First-principles data

Task: estimate the WC result for RuCoMnNi in Pmmm.
Answer: volume 11.3 A^3/atom

Task: estimate the Buckingham (force field) result for TiO2 in Pnma.
Answer: volume 17.1 A^3/atom
Experimentally, TiO2 (P42/mnm) has a volume of 10.41 Å³/atom (diffraction).

Q: What does PBE give for Al2GaP2As in P3m1 (+1.5% equibiaxial strain in (10-10))?
A: The volume is 22.2 A^3/atom.

Task: estimate the PET-OMAD-S (machine-learned potential) result for WMoO6 in P4mm.
Answer: volume 13.9 A^3/atom